According to EV93, tetragonal K$_{2}$CdSiTe$_{4}$ (I$\bar{4}$2m, tetragonal) has an ε$_{∞}$ (isotropic average) of 5.898 and a direction-averaged n(0) of 2.429.
At the DFT-PBEsol level, the (110) facet of tetragonal NiAu$_{4}$ (I4/m, tetragonal) (4.5 Å thick layer) (remark: doubtful: the average over energy may be far from the value at the Fermi level itself, and can even change the other way) shows a mean density of states in a window of roughly ±0.2 eV centred on E$_{F}$ of 0.897 states/eV per atom.
According to r²SCAN+D3(BJ), O substituting for N (site 3 of 6) in In2Al2N3Sb (Pm) (1 in 12) (remark: doubtful: it includes the strain energy of another functional's geometry) has a substitution energy of -2.54 eV.
At the DD-RSH-CAM level, cobalt replacing boron in cubic boron nitride (x_Co = 6.25%) (remark: doubtful) shows a calculated largest spacing between adjacent energy levels near the Fermi level of 4.243 eV. When undoped BN (zinc blende, F-43m) is measured, the band gap is 6.2 eV (soft x-ray emission spectroscopy).
At the DFT-PBEsol level, a neutral Cr-on-Ru antisite (site 1 of 5) in CrRu5 (Cm) (36-atom cell, Cr-rich) shows an energy of formation of 0.20 eV.
At the DFT-HSE06 level, orthorhombic Y$_{3}$ScGe$_{8}$ (C222, orthorhombic) shows a volume of 21.2 A^3/atom.
At the PET-OMat-S (machine-learned potential) level, neutral antisite niobium on the tantalum sublattice (next to 6 Nb and 2 Ta) in orthorhombic ordered Ta$_{0.1875}$Nb$_{0.8125}$ (Amm2, orthorhombic) (supercell of 32 atoms, under tantalum-rich conditions) shows an energy of formation of -0.01 eV.
At the r²SCAN+D3(BJ) level, Ge substituting for Ga (site 1 of 4) in Ga4TeSe3 (P63mc) (4.17% Ge) shows an a of 3.850 Å, a lattice constant c of 32.52 Å, a mean distance between the dopant and its 4 nearest neighbours of 2.550 Å and a relative change in mean atomic volume of 0.346 %.
According to HISS, the (10$\bar{1}$0) facet of trigonal Nb$_{3}$W$_{2}$Mo$_{4}$ (P$\bar{3}$m1, trigonal) (15.5 Å thick layer) has a mean density of states in a window of roughly ±0.2 eV centred on E$_{F}$ of 0.484 states/eV per atom.
According to SevenNet-l3i5 (machine-learned potential), orthorhombic SrSnS$_{2}$ (Pmn2$_{1}$, orthorhombic) has a B$_{0}$ of 42 GPa.
At the DFT (LDA) level, hexagonal Hf$_{3}$Ta$_{2}$Ge$_{3}$ (P6$_{3}$/mcm, hexagonal) shows a mean density of states in a window of roughly ±0.4 eV centred on E$_{F}$ of 0.569 states/eV per atom.
According to DFT-r2SCAN, the (010) facet of monoclinic ordered In$_{0.75}$Ga$_{0.25}$P$_{0.25}$As$_{0.75}$ (Cm, monoclinic) (10.5 Å thick layer) has an electron affinity χ of 4.01 eV.